Simulation summary

According to revPBE+D3, Eu3 In2 P4 (Pnnm) has a unit cell dimension a of 6.346 angstrom, a cell parameter along the b axis of 15.735 angstrom and a unit-cell parameter c of 4.249 angstrom. As measured, it has a = 6.699, b = 16.097, c = 4.271 Å (90 K, diffraction, on the paper's own axes). At the revPBE+D3 level, Nb4AlC3 MAX phase shows a unit cell dimension a of 3.104 angstrom and a unit-cell parameter c of 23.932 angstrom. In the lab, it shows a = 3.13, c = 24.12 Å. According to HSE06+D3, kesterite-type Cu2ZnGeSe4 has a unit cell dimension a of 5.549 angstrom and a unit-cell parameter c of 10.969 angstrom. Experiment gives it a = 5.61 Å (X-ray diffraction). According to r²SCAN+D3, Cs1 O6 Sc1 Se2 (Pnma) has a unit cell dimension a of 17.429 angstrom, a cell parameter along the b axis of 5.621 angstrom and a unit-cell parameter c of 6.911 angstrom. Measurements on Cs1 O6 Sc1 Se2 (Pnma) find a = 17.48, b = 5.604, c = 6.992 Å (298 K, diffraction, on the paper's own axes). At the RPBE level, C15 ZrV2 (Fd-3m) shows a unit cell dimension a of 7.412 angstrom. As measured, it has a = 7.438 Å (C15, X-ray diffraction). At the PBE0 level, Ca2Ge (Pnma) shows a unit cell dimension a of 7.698 angstrom, a cell parameter along the b axis of 4.841 angstrom and a unit-cell parameter c of 9.054 angstrom. In experiments on it, a = 7.734, b = 4.834, c = 9.069 Å (diffraction, on the paper's own axes). At the DFT (LDA) level, pyrite FeS2 (Pa-3) shows a unit cell dimension a of 5.284 angstrom. As measured, it has a = 5.417 Å (pyrite). According to revPBE+D3, O1 Tl2 (R-3m) has a unit cell dimension a of 3.580 angstrom and a unit-cell parameter c of 37.694 angstrom. Experiment gives O1 Tl2 (R-3m) a = 3.516, c = 37.67 Å (trigonal). According to AM05, hcp Sc has a unit cell dimension a of 3.285 angstrom and a unit-cell parameter c of 5.102 angstrom. Experimentally, it has a = 3.309, c = 5.274 Å (hcp, 298 K). According to DFT-r2SCAN, Fe1 Ho1 O3 (Pnma) has a unit cell dimension a of 5.587 angstrom, a cell parameter along the b axis of 7.571 angstrom and a unit-cell parameter c of 5.232 angstrom. Experimentally, Fe1 Ho1 O3 (Pnma) has a = 5.283, b = 5.591, c = 7.61 Å (orthorhombic GdFeO3-type perovskite, 300 K, Pbnm setting, powder XRD, on the paper's own axes). According to LAK, B20 MnSi (P2_13) has a unit cell dimension a of 4.610 angstrom. Experiment gives it a = 4.557 Å (cubic). According to DFT-PBE, rhombohedral perovskite CsGeI3 has a unit cell dimension a of 8.519 angstrom and a unit-cell parameter c of 10.956 angstrom. When it is measured, a = 8.358, c = 10.61 Å (293 K, diffraction). At the PBE0 level, S3 Tm2 (Ia-3) shows a unit cell dimension a of 12.498 angstrom. Experiment gives it a = 12.489 Å (diffraction). At the r²SCAN0 level, c-BAs shows a unit cell dimension a of 4.760 angstrom. Experimentally, BAs (F-43m) has a = 4.777 Å (cubic, 298 K). According to MS2, defect chalcopyrite HgIn2Se4 has a unit cell dimension a of 5.913 angstrom and a unit-cell parameter c of 11.645 angstrom. Experiment gives HgIn2Se4 (I-4) a = 5.764, c = 11.8 Å. According to revTPSS, cubic Co3O4 has a unit cell dimension a of 8.060 angstrom. When it is measured, a = 8.09 Å (H1_1 (spinel type), diffraction). According to revPBE, α-ZrW2O8 has a unit cell dimension a of 9.344 angstrom. In the lab, it shows a = 9.149 Å (298 K, powder X-ray diffraction). At the r²SCAN0 level, Ag4V2O7 (Pbca) shows a unit cell dimension a of 10.759 angstrom, a cell parameter along the b axis of 14.125 angstrom and a unit-cell parameter c of 18.773 angstrom. At the optB86b-vdW level, NASICON-type RbTi2(PO4)3 shows a unit cell dimension a of 8.344 angstrom and a unit-cell parameter c of 23.788 angstrom. Experiment gives it a = 8.29, c = 23.53 Å (295 K, diffraction). At the vdW-DF-cx level, w-InN shows a unit cell dimension a of 3.544 angstrom and a unit-cell parameter c of 5.730 angstrom. In experiments on it, a = 3.533, c = 5.693 Å (300 K). According to DFT-PBEsol, hcp Tc (P63/mmc) has a unit cell dimension a of 2.724 angstrom and a unit-cell parameter c of 4.358 angstrom. In the lab, Tc (P63/mmc) shows a = 2.74 Å (hex). At the DFT-PBE level, fluorite-type SrCl2 shows a unit cell dimension a of 7.036 angstrom. As measured, it has a = 6.977 Å (fluorite type). At the BEEF-vdW level, monoclinic CsH2PO4 (P2_1/m) shows a unit cell dimension a of 5.039 angstrom, a cell parameter along the b axis of 6.520 angstrom, a unit-cell parameter c of 7.970 angstrom and a β angle of 107.18 deg. In experiments on it, a = 7.912, b = 6.383, c = 4.88 Å (X-ray diffraction, on the paper's own axes). According to r²SCAN+D4, B4 K2 O7 (P-1) has a unit cell dimension a of 6.480 angstrom, a cell parameter along the b axis of 9.532 angstrom, a unit-cell parameter c of 10.364 angstrom, an interaxial angle alpha of 89.46 deg, a β angle of 77.25 deg and a unit-cell parameter γ of 78.76 deg.